Simulation summary

AlAsO4 (I-4), on the lattice of AlPO4
functional: PBEsol
bulk modulus: 25 GPa
experiment: unstrained AlAsO4 (trigonal, P3121): bulk modulus = 36 GPa

TaVO5 (Pm), at 1.5 GPa
functional: r2SCAN
remark: doubtful
calculated band gap: 1.24 eV

ZrSn3S8 (R-3m), ε_[0001] = +1.2%, uniaxial
functional: PET-OMat-S (machine-learned potential)
volume: 24.5 Å³ per atom

CdHgZnTe3 (P3m1)
functional: PBE
elastic constant C44: 13.04 GPa
Poisson's ratio (Hill average): 0.326
longitudinal speed of sound in a polycrystal: 3.044 km/s
transverse speed of sound in a polycrystal: 1.548 km/s
elastic Debye temperature: 158.6 K

PbCd5Se5Te (Cm)
functional: PET-MAD-S 1.6 (machine-learned potential)
remark: without LO-TO splitting
highest zone-center phonon: 193 cm⁻¹

CuZn2AlSe4 (I-42m)
functional: LDA
remark: without LO-TO splitting
highest zone-center phonon: 353 cm⁻¹

ordered LiGa0.5Al0.5O2 (C2/m)
functional: PBEsol
electron effective mass: 0.47 electron masses

In6SbAs2P3 (P31m), (0001) in-plane biaxial strain of -2%
functional: PBE
calculated band gap: 0.00 eV

carbon, two-dimensional (2D) nanosheet, -2% in-plane uniaxial strain perpendicular to the shortest lattice vector
functional: PBE
remark: without LO-TO splitting
highest zone-center phonon: 1621 cm⁻¹

TiRuPtSi2 (I-4m2)
functional: PET-OMat-S (machine-learned potential)
shear modulus (Hill average): 63.85 GPa
Young's modulus (Hill average): 171.5 GPa
elastic constant C11: 263.9 GPa
elastic constant C12: 153.7 GPa
elastic constant C13: 120.9 GPa
elastic constant C33: 318.4 GPa

ordered Na0.5Li0.5YS2 (Cm)
functional: SevenNet-l3i5 (machine-learned potential)
shear modulus (Hill average): 26.56 GPa
Young's modulus (Hill average): 66.81 GPa
Poisson's ratio (Hill average): 0.258
longitudinal speed of sound in a polycrystal: 5.035 km/s
transverse speed of sound in a polycrystal: 2.876 km/s
elastic Debye temperature: 341.0 K

α-quartz silica, (0001) in-plane biaxial strain of -1%
functional: PBEsol+D3(BJ)
volume: 12.2 Å³ per atom
experiment: unstrained SiO2 (P3121): volume = 12.58 Å³/atom (diffraction)

lead(II) oxide, two-dimensional (2D) nanosheet
functional: HSE06
electron affinity: 1.74 eV

TiAl2 (Fm-3m)
functional: PBEsol
remark: without LO-TO splitting
highest zone-center phonon: 326 cm⁻¹

SnWO5 (Pm), (001) in-plane biaxial strain of -0.8%
functional: PBEsol
remark: doubtful
hole mass (harmonic mean over directions): 2.083 m_e

BaAl2TiO6 (P4/mmm), at 1.5 GPa
functional: AM05
volume: 10.2 Å³ per atom

Fe3RhN (Pm-3m)
functional: PBE
remark: doubtful
shear modulus (Hill average): 73.11 GPa
Young's modulus (Hill average): 195.6 GPa
elastic constant C11: 333.8 GPa
elastic constant C12: 134.9 GPa
elastic constant C44: 59.40 GPa
Poisson's ratio (Hill average): 0.338

ordered GaP0.5Sb0.5 (R3m)
functional: PBE
formation energy: -0.21 eV per atom

lithium perrhenate (Fd-3m)
functional: SevenNet-l3i5 (machine-learned potential)
shear modulus (Hill average): 9.05 GPa
Young's modulus (Hill average): 25.11 GPa
Poisson's ratio (Hill average): 0.388
longitudinal speed of sound in a polycrystal: 3.166 km/s
transverse speed of sound in a polycrystal: 1.355 km/s
elastic Debye temperature: 187.2 K

Ag6InSi (P4/mmm)
functional: LAK
density of states within about 0.2 eV of the Fermi level: 0.269 states/eV per atom

ordered InCl0.5Br0.5, two-dimensional (2D) nanosheet
functional: PBE
hole mass (harmonic mean over directions): 0.448 m_e

B1 scandium monosulfide, (111) in-plane biaxial strain of +4.5%
functional: PBEsol
volume: 17.8 Å³ per atom
experiment: unstrained ScS (Fm-3m): volume = 17.23 Å³/atom (diffraction)

ZrSeTe (R3m)
functional: rev-vdW-DF2
formation energy: -1.00 eV per atom

CdZn2S2Se (I-4m2), ε_[100] = +1%, uniaxial
functional: CHGNet 0.3.0 (machine-learned potential)
volume: 23.4 Å³ per atom

TaWN2 (P-6m2), constrained to the TaNbN2 lattice
functional: PBEsol
density of states within about 0.2 eV of the Fermi level: 0.447 states/eV per atom
mean Fermi velocity: 5.225 10⁵ m/s

TiTaMoAl (F-43m)
functional: revTPSS
volume: 16.1 Å³ per atom

ordered MgS0.25Se0.75 (R3m)
functional: revTPSS
formation energy: -1.35 eV per atom

Zn7Se2Te5 (R3m), (0001) in-plane biaxial strain of -1.6%
functional: PBE
hole mass (harmonic mean over directions): 0.209 m_e
energy relative to the unstrained cell: 4.690 meV/atom
mean in-plane stress, positive in tension: -1.651 GPa

Fe2Pt3 (R-3m), AFM, alternating (11-20) planes
functional: rev-vdW-DF2
magnetic moment: 0.00 μB per atom

rock salt rubidium iodide (Fm-3m), at 4.5 GPa
functional: r2SCAN
electron effective mass: 0.47 electron masses
experiment: RbI (Fm-3m) at ambient pressure: electron mass = 0.72 m_e (polaron mass, cyclotron resonance)

La2TiAlS6 (P4/mmm)
functional: PBE
density of states at the Fermi level: 0.476 states/eV per atom

Sc2InGaS6 (Cm)
functional: LDA
volume: 20.4 Å³ per atom